When the gallium aluminum arsenide Ga₅AlAs₆ (P3m1) (-2.4% (0001) biaxial strain) is calculated with HSE06@PBE, the theoretical band gap is 1.59 eV.
When the strontium molybdenum oxide Sr₂MoO₄ (I4/mmm) (cell parameters taken from Sr₂VO₄) is calculated with r2SCAN meta-GGA, the density of states within about 0.2 eV of the Fermi level is 0.285 states/eV per atom.
When ordered Ge₀.₅Si₀.₅CrSe₃ (R3) is calculated with rVV10, the elastic constant C33 is 37.64 GPa, the elastic constant C44 is 8.02 GPa, the largest spin moment on one atom is 2.842 μB and the Poisson's ratio (Hill average) is 0.277.
We ran DFT-LDA on Th₂N₂S (I4/mmm) (remark: doubtful) and found that its hole mass (harmonic mean over directions) is 0.457 m_e.
In the lab, Pt0.5Ni0.5 (alloy, disordered fcc, Fm-3m) shows a band gap of 0 eV (a metal, no gap). We ran vdW-DF on L10 NiPt (P4/mmm) and found that its theoretical band gap is 0.00 eV.
We ran DFT (PBE) on ordered Nb₀.₅Ta₀.₅C (R3m) and found that its density of states within about 0.2 eV of the Fermi level is 0.438 states/eV per atom and its mean Fermi velocity is 5.213 10⁵ m/s.
When ordered Si₃.₅Ge₀.₅C₃ (R3m) (pressure: 4 GPa) is calculated with rev-vdW-DF2, the volume is 11.7 Å³/atom.
When LaScO3 (Pnma) is measured, the band gap is 6.0 eV (onset of optical conductivity). We ran HSE06 hybrid DFT on cubic perovskite LaScO3 (Pm-3m) and found that its theoretical smallest direct gap is 4.175 eV.
We ran DFT (PBE) on TlPbI3 (Cmcm) (+4.5% shear strain between [001] and [100]) and found that its mean electron mass is 0.37 m_e.
We ran MACE-MPA-0 (machine-learned potential) on LaLuAl2O6 (P-3m1) (+2.25% biaxial strain in the (11-20) plane) and found that its energy relative to the unstrained cell is 7.381 meV/atom and its mean in-plane stress, positive in tension is 4.286 GPa.
When Ge5STe4 (Cm) (+2.4% biaxial strain in the (001) plane) is calculated with HSE06@PBE, the theoretical smallest direct gap is 1.019 eV.
Measurements on GeO2 (P42/mnm) find a highest zone-centre phonon of 873 cm⁻¹ (rutile-type, 300 K, micro-Raman spectroscopy). We ran PET-OMat-S (machine-learned potential) on tetragonal GeO₂ (remark: without LO-TO splitting) and found that its top optical phonon is 781 cm-1.